Simulation summary

LaOBr in P4/nmm, #129; r2SCAN; net magnetic moment 0.00 μB per atom
matlockite-type PbBrF; optB86b-vdW; density 7.63 g/cm³; energy above competing phases -37 meV/atom
zinc blende CdTe; a Pourbaix diagram (r²SCAN+rVV10, with tabulated energies of ions and oxides); largest share of its atoms other than O and H that dissolve or leave as gas at pH 1 from −0.7 to 0.7 V 100 %; volume of the solids with oxygen that it turns into where it is least stable at pH 1 from −0.7 to 0.7 V, over its own 0.0; largest driving force to decompose in water at pH 1 from −0.7 to 0.7 V 1.17 eV per atom
LiCaVO4 in I212121; r²SCAN+U; net magnetic moment 0.00 μB per atom
CrBr₂ in I4₁/a, #88; r²SCAN+U+rVV10; largest altermagnetic splitting 0.16 eV; mean altermagnetic splitting 0.041 eV; lead of the best altermagnetic order over the best other 0.5 meV per magnetic atom
Tl₅O₂I in P2₁/m, #11; r²SCAN+rVV10; net magnetic moment 0.00 μB per atom
SCl₅PO in P2₁/m, #11; r2SCAN; calculated band gap 2.03 eV
CaF2-type UN₂, without spin polarization; r²SCAN+U; volume 12.2 Å³ per atom [measured: UN2 (Fm-3m): volume = 12.48 Å³/atom (diffraction)]
Bi₂EuO₄Br in P4/mmm, #123; r2SCAN; largest atomic moment 6.00 μB; magnetisation 0.00 T; lead of parallel spins over the best other order -3 meV per magnetic atom
Bi₄O₅Te in C2/m, #12; r²SCAN+rVV10; density 9.03 g/cm³; energy above competing phases 40 meV/atom; cohesive energy 3.84 eV/atom
AuCsClF₂ in C2/m, #12; r²SCAN+rVV10; volume 25.1 Å³ per atom
Co₂Fe₃Zr in Imm2, #44; r2SCAN; calculated band gap 0.00 eV
ordered Cs₀.₅Rb₀.₅Au in I-42d, #122; PBE; density 3.84 g/cm³; energy above competing phases 105 meV/atom; cohesive energy 2.09 eV/atom
Ba7Ta6S21 in C2/c; r2SCAN; formation energy -1.76 eV per atom
NaB3O5 in C2/c; r²SCAN+rVV10; calculated band gap 5.94 eV
Bi2MnGaO6 in Cm; r²SCAN+rVV10; calculated least direct gap 0.91 eV
W₃P in I-4, #82; r2SCAN; calculated band gap 0.00 eV [measured: band gap = 0 eV (a metal, no gap)]
FeWC in Pnma, #62; r2SCAN; bulk modulus 295 GPa
HfCu₂Cl₄F₂ in Fmmm, #69; r²SCAN+rVV10; bulk modulus 25 GPa
V₂Cs₆Cl₅F₇ in P4/mmm, #123, double counting: following, kelvin: 600; PBEsol+DMFT at 600 K, paramagnetic; paramagnet's gap by DMFT 1.8 eV; paramagnet's largest lasting local moment along one axis by DMFT 2.0 μB; largest instantaneous local moment along one axis by DMFT 2.08 μB
BaO₂H₂ in Pnma, #62; r2SCAN; density 4.07 g/cm³; energy above competing phases 15 meV/atom; cohesive energy 4.40 eV/atom [measured: BaO2H2 (phase not stated): density = 4.5 g/cm³ (298 K)]
KLaTc2O6 in Cmmm; r2SCAN; net magnetic moment 0.00 μB per atom
FeNaSe₂ in I-42d, #122; r2SCAN; volume 26.5 Å³ per atom
PdK₄P₂Cl₂ in Ima2, #46; r²SCAN+rVV10; volume 28.9 Å³ per atom
Cr2O5 in C2/c; r2SCAN; volume 9.5 Å³ per atom
Sn₃PO₄F₃ in R3, #146; r²SCAN+rVV10; formation energy -2.21 eV per atom
Be₄FeMn in P-3m1, #164, pH: 7; a Pourbaix diagram (r²SCAN, with tabulated energies of ions and oxides); driving force to decompose in water at pH 7 and 1.23 V 5.21 eV per atom; share of its atoms other than O and H that dissolve or leave as gas at pH 7 and 1.23 V 0.0 %; volume of the solids with oxygen that it turns into at pH 7 and 1.23 V, over its own 2.0
FeCr₃O₈H₄ in Cm, #8; r2SCAN; volume 8.0 Å³ per atom
RuRbClF₄ in Ima2, #46; r2SCAN; net magnetic moment 0.00 μB per atom
Pb₅Na₃ in I4₁22, #98; r2SCAN; density 7.98 g/cm³; energy above competing phases 23 meV/atom; cohesive energy 2.36 eV/atom; states at Fermi level 0.41 per eV per atom
Fe3As in Pm-3m; r2SCAN; net magnetic moment 2.16 μB per atom
α-MgLiP; DD-RSH-CAM; calculated excess of the least direct gap over the band gap by DD-RSH-CAM 1.11 eV